DFT results

TbOs2SiC (space group Cmcm, No. 63) / r²SCAN / volume 15.2 Å³/atom
SrMg2As2 (space group I4/mmm, No. 139) / r²SCAN / volume 24.4 Å³/atom
CaThTa2O8 (space group C2, No. 5) / r²SCAN / volume 13.0 Å³/atom
LaAgAl4Ge2 (space group R-3m, No. 166) / r²SCAN / volume 20.9 Å³/atom
Ti2Sn (space group P63/mmc) / PBEsol / volume 17.7 Å³/atom; vs lab value: volume 17.81 Å³/atom (diffraction)
CeRhPt4Si (space group P4/mmm, No. 123) / PBEsol / volume 16.2 Å³/atom
K2MgSnI6 (space group P312) / r²SCAN+rVV10 / volume 41.1 Å³/atom
Ta2O5 (tantala) (space group C2/c, No. 15) / r²SCAN / volume 13.8 Å³/atom; vs lab value: Ta2O5 (Pmmm): volume 12.73 Å³/atom (diffraction)